Calculated properties

LiScIn2Cl6 in Fm-3m; HSE06 hybrid DFT; calculated electronic band gap: 4.19 eV
ScInS2 in R-3m; optB86b-vdW; calculated electronic band gap: 0.40 eV
Ir$_{5}$Lu$_{6}$Li$_{16}$Na$_{9}$ in P4/mmm; r2SCAN meta-GGA; calculated electronic band gap: 0.00 eV
Ca₂AsBr in R3̄m, #166; r2SCAN meta-GGA; calculated electronic band gap: 1.81 eV
Li$_{10}$N$_{3}$Br in P$\bar{6}$m2; HSE06 hybrid DFT; calculated electronic band gap: 2.51 eV
PbFCl-type CaBrF in P4/nmm; G0W0 with spin-orbit coupling; calculated electronic band gap: 8.01 eV
Ca(SCN)2 in C2/c; HSE06 hybrid DFT; calculated electronic band gap: 4.59 eV
Cd$_{2}$B$_{5}$O$_{9}$At·H$_{2}$O in P1; r2SCAN meta-GGA; calculated electronic band gap: 3.17 eV
ScMgB in P-3m1; r2SCAN meta-GGA; calculated electronic band gap: 0.00 eV
V2O5 in Pmna; HSE06 hybrid DFT; calculated electronic band gap: 2.87 eV; vs experiment: V2O5 (Pmmn): optical gap = 2.31 eV (powder, diffuse reflectance)
α-PbCsI$_{3}$; HSE06 hybrid DFT; calculated electronic band gap: 1.76 eV
Bi$_{2}$OS$_{2}$ in P4/nmm; r2SCAN+D4; calculated electronic band gap: 1.10 eV; vs experiment: band gap = 0.99 eV (tetragonal layered, CeOBiS2 type, powder, diffuse reflectance)
Sn$_{2}$SiO$_{4}$ in Cmcm; HSE06 hybrid DFT; calculated electronic band gap: 1.86 eV
AlCd$_{2}$SbSe$_{2}$ in Imm2; HSE06 hybrid DFT; calculated electronic band gap: 1.42 eV
LiN$_{3}$ in C2/m; r2SCAN meta-GGA; calculated electronic band gap: 0.00 eV
CaCl$_{2}$ in C2/m; HSE06 hybrid DFT; calculated electronic band gap: 6.78 eV; vs experiment: CaCl2 (Pnnm): band gap = 10.5 eV (single crystal, XPS and quantum yield)
VRbBr$_{3}$ in P6$_{3}$/mmc; r2SCAN+U+rVV10; calculated electronic band gap: 3.14 eV
AuLiF$_{4}$ in P2$_{1}$/c; r2SCAN+rVV10; calculated electronic band gap: 2.57 eV
SnInSe in R$\bar{3}$m; HSE06 hybrid DFT; calculated electronic band gap: 0.00 eV
InCsBr$_{2}$Cl in I4/mmm; HSE06 hybrid DFT; calculated electronic band gap: 1.36 eV
CsAsO2 in Cc; DD-RSH-CAM with spin-orbit coupling; calculated electronic band gap: 6.02 eV
Pt$_{8}$V in I4/mmm; r2SCAN meta-GGA; calculated electronic band gap: 0.00 eV
CoLiSe$_{2}$ in P$\bar{3}$m1; HSE06 hybrid DFT; calculated electronic band gap: 1.10 eV
AgBiGe3Te5 in R3m; HSE06 hybrid DFT; calculated electronic band gap: 0.65 eV